Simulation summary

formula	space group	system	theory	remark	result	experiment
CsKTe	#129	-	HSE06	-	calculated band gap 2.73 eV	-
ZnInAlSe2S2	#5	-	PET-OMAD-S (machine-learned potential)	-	volume 23.6 Å³/atom	-
OII-HfO2	-	+2.4% biaxial strain in the (001) plane	RS-DDH	-	calculated band gap 5.22 eV	unstrained HfO2 (phase not stated): band gap 5.68 eV (approximate value)
RhIr7	Fm-3m	-	HSE06	-	bulk modulus 386 GPa	-
Sc2InN3	P-3m1	at 4 GPa	PBEsol	without LO-TO splitting	highest zone-center phonon frequency 631 cm-1	-
Nb4B2SnGe	#187	-	PBEsol	-	bulk modulus 179 GPa	-
Cu2Ag	P4/nmm	on the lattice of Cu2Sn	AM05	-	density of states within about 0.2 eV of the Fermi level 0.278 states/eV per atom	-
LiTaRuGe	#216	-	PBEsol	-	static dielectric constant 36.8	-
ZrTiPd	#123	-	PBEsol	-	formation energy -0.46 eV/atom	-
GaAl2N3	P-3m1	-	r²SCAN	-	lattice constant a 2.898 Å; lattice constant c 7.107 Å; density 5.322 g/cm³; mean distance to the nearest neighbour 2.039 Å; shortest distance from Al to its first shell of neighbours 2.027 Å; longest distance from Al to its first shell of neighbours 2.037 Å	-
BeHg7SSe7	#156	-	r²SCAN	without LO-TO splitting	highest zone-center phonon frequency 515 cm-1	-
Si	Ia-3	-	r²SCAN	-	lattice constant a 6.648 Å; density 2.540 g/cm³; mean distance to the nearest neighbour 2.319 Å; mean distance from Si to its 4 nearest neighbours 2.375 Å	a = 6.636 Å (powder), density 2.559 g/cm³ (Si-III (gamma), cubic, metastable, after pressure release)
ordered Hf0.75Zr0.25	#25	-	PET-OMAD-S (machine-learned potential)	-	formation energy 0.00 eV/atom	-
Ag2CdSnTe4	#121	-	HSE06	-	mean electron effective mass 0.07 m_e	-
Ag4Si	#121	-	PBEsol	-	bulk modulus 104 GPa	-
AcInF6	#166	at 8 GPa	r2SCAN0	-	calculated smallest direct gap 8.961 eV	-
GaAlS2Se	Cm	+1% biaxial strain in the (100) plane, other dimensions held	r²SCAN	without LO-TO splitting	highest zone-center phonon frequency 495 cm-1	-
Ti2MoGa	#123	-	PBEsol	-	phonon-limited resistivity at 300 K 24.4 μΩ cm	-
Hf2ZrAg	P4/mmm	-	r2SCAN-L	-	volume 21.2 Å³/atom	-
Mg2CdZn2Se5	#160	-	PBEsol	-	mean electron effective mass 0.12 m_e	-
Ca2PF	#59	-	PET-MAD-S 1.6 (machine-learned potential)	-	mean lattice thermal conductivity at 300 K 5.549 W/(m K); mean lattice thermal conductivity at 300 K with a single isotope of each element 5.598 W/(m K)	-
CaGe4O9	#5	-0.5% biaxial strain in the (010) plane	MACE-MPA-0 (machine-learned potential)	-	volume 12.5 Å³/atom	-
ordered Ta5Mo0.5W0.5	#12	-0.75% biaxial strain in the (001) plane	EAM (force field)	-	energy relative to the unstrained cell 2.020 meV/atom; mean in-plane stress, positive in tension -2.468 GPa	-
Zr2TaN3	#71	-	PBEsol	-	volume 11.3 Å³/atom	-